DFT results

* Pb4SF6 (R-3m): r2SCAN+rVV10 cell volume per atom 18.8 Å³ per atom
* Ag4(SO4)Te (#198): HSE06 cell volume per atom 17.5 Å³ per atom
* GeNb3S6 (#167): r2SCAN+rVV10 cell volume per atom 19.5 Å³ per atom [observed: GeNb3S6 (P63/mcm): volume = 19.47 Å³/atom (diffraction)]
* IrP3O9 (#188): r2SCAN+rVV10 cell volume per atom 13.4 Å³ per atom
* Mg30Zn8ZrO40 (P3): r2SCAN cell volume per atom 9.6 Å³ per atom
* t-LaNbO4: r2SCAN cell volume per atom 14.2 Å³ per atom [observed: LaNbO4 (C2/c): volume = 13.95 Å³/atom (diffraction)]
* YbZrS3 (#148): r2SCAN+rVV10 cell volume per atom 23.0 Å³ per atom
* NdMgGa2 (#141): r2SCAN cell volume per atom 22.3 Å³ per atom
* ThZnAsN (#166): r2SCAN cell volume per atom 19.5 Å³ per atom
* Co4(TeO6)(TeO3)2 (#2): r2SCAN+U+rVV10 cell volume per atom 12.4 Å³ per atom
* RhTa7Nb7ReO40 (#8): r2SCANh cell volume per atom 17.7 Å³ per atom
* NiVTcO7 (#148): r2SCAN+U+rVV10 cell volume per atom 12.2 Å³ per atom
* TiV4O12 (#198): r2SCAN cell volume per atom 15.7 Å³ per atom
* BeGe20Si10N40 (#6): r2SCAN cell volume per atom 11.5 Å³ per atom
* Hf2Zr2N5H (C2): PBEsol cell volume per atom 11.4 Å³ per atom
* Li2MgB4C4 (C2/m): r2SCAN+rVV10 cell volume per atom 8.4 Å³ per atom
* Ce2Ho3Pa3O16 (P-4m2): HSE06 cell volume per atom 12.7 Å³ per atom
* CdInAlGeP4 (#7): HSE06 cell volume per atom 22.7 Å³ per atom
* Hf2OsC (R-3m): r2SCAN cell volume per atom 15.2 Å³ per atom
* BaWO4-II: HSE06 cell volume per atom 15.2 Å³ per atom
* Ba3ScRuAsO4 (#129): PBEsol cell volume per atom 18.4 Å³ per atom
* Mg22SnTe24 (#111): r2SCAN+rVV10 cell volume per atom 33.7 Å³ per atom
* LiP3H2 (#9): r2SCAN cell volume per atom 17.0 Å³ per atom
* Gd4Cr4SiO20 (I41/amd): r2SCAN cell volume per atom 13.8 Å³ per atom
* MgRhCuCdSb2 (Cc): r2SCAN+rVV10 cell volume per atom 20.1 Å³ per atom
* Li2PbO2 (C2/c): r2SCAN cell volume per atom 12.0 Å³ per atom
* HfV5O14 (#29): r2SCAN+U cell volume per atom 16.2 Å³ per atom
* CoGeTeO6 (P42nm): r2SCAN cell volume per atom 10.3 Å³ per atom
* BaNiAs2 (#63): r2SCAN cell volume per atom 21.6 Å³ per atom
* YPt5As (#123): r2SCAN cell volume per atom 17.0 Å³ per atom
* NaMgAlP2 (#14): r2SCAN cell volume per atom 20.7 Å³ per atom
* PbTiI6 (#15): r2SCAN+rVV10 cell volume per atom 38.9 Å³ per atom